Compound, Space group, System, Theory, Result, experiment
Ba3Ta6Si4O26, P-62m, at 300 K, DFT-r2SCAN, lattice thermal conductivity at a crystallite size of 100 nm 2.3 W/(m K); heat-capacity-weighted anharmonic phonon linewidth as a percentage of frequency 2.8, -
triclinic C28H26N2Te2, "P-1, No. 2", -, r2SCAN+rVV10 shifted to the HSE06 gap, α_dir(589 nm) 6.2 per μm, -
spinel ZnFe2O4, Fd-3m, -, r2SCANh, ΔEf -1.78 eV per atom, "formation enthalpy = -1188 kJ/mol (298.15 K, assessed experimental thermochemistry)"
tetragonal SrCu2SiS4, "I-42m, No. 121", -, DFT-r2SCAN, NLO coefficient d_powder 0.61 pm/V; largest second-harmonic generation d coefficient for all-parallel polarisations 0.84 pm/V; nonlinear optical Miller delta δM 0.004 pm/V, -
monoclinic Fe3Ni8, "C2/m, No. 12", -, r2SCAN with spin–orbit coupling, magnetic anisotropy energy density 0.35 MJ/m³; magneto-crystalline anisotropy energy E_MCA 0.024 meV per magnetic atom; anisotropy field 0.62 T; magnetic hardness parameter √(K/(μ₀M_s²)) 0.47; upper bound on (BH)_max 388 kJ/m³, -
triclinic TeS, "P1, No. 1", electrons, HSE06 with spin–orbit coupling, peak thermoelectric power factor per relaxation time at 600 K for a thermopower magnitude of 100 μV/K or more 19 ×10¹⁰ W/(m K² s), -
orthorhombic Ba2AlSbSe5, "Cmc2_1, No. 36", -, r2SCAN+rVV10, "Ba a-axis RMS displacement at 298 K 0.094 Å; RMS atomic displacement (Ba, b axis, 298 K) 0.125 Å; rms displacement of Ba along c at 298 K 0.117 Å; Al a-axis RMS displacement at 298 K 0.097 Å; RMS atomic displacement (Al, b axis, 298 K) 0.105 Å; rms displacement of Al along c at 298 K 0.113 Å", -
orthorhombic Ba2SrAg, "Cmcm, No. 63", -, DFT-r2SCAN, absolute value of eQV_zz/h at the strontium nucleus 27.7 MHz; highest pure quadrupole resonance frequency of strontium 4.55 MHz; principal EFG component Vzz at the Ag site -5.48 ×10²¹ V/m²; Ag quadrupolar asymmetry parameter ηQ 0.80, -
monoclinic lithium orthoantimonate, "P2/c, No. 13", "C dopant on an O site (C_O), 4g site at (0.28, 0.4, 0.51)", r2SCAN with HSE06 band edges, (0/2+) defect level above the top of the valence band 2.72 eV; (0/2+) defect level below the bottom of the conduction band 2.43 eV, -
orthorhombic VW2MnB4, "Pmm2, No. 25", -, r2SCAN with spin–orbit coupling, magnetic anisotropy energy density 1.34 MJ/m³; magneto-crystalline anisotropy energy E_MCA 0.64 meV per magnetic atom; anisotropy field 8.3 T, -
tetragonal BaFe2AsP, "I4mm, No. 107", -, r2SCAN with spin–orbit coupling, Fe orbital magnetic moment (spin quantization axis along [1 −1 0]) 0.061 Bohr magnetons; Fe orbital moment for magnetization along the c axis 0.061 Bohr magnetons, -
orthorhombic FeNi4, "Immm, No. 71", -, r2SCAN with spin–orbit coupling, Fe orbital moment for magnetization along the c axis 0.057 Bohr magnetons; m_orb(Fe) for M ∥ b 0.052 Bohr magnetons, -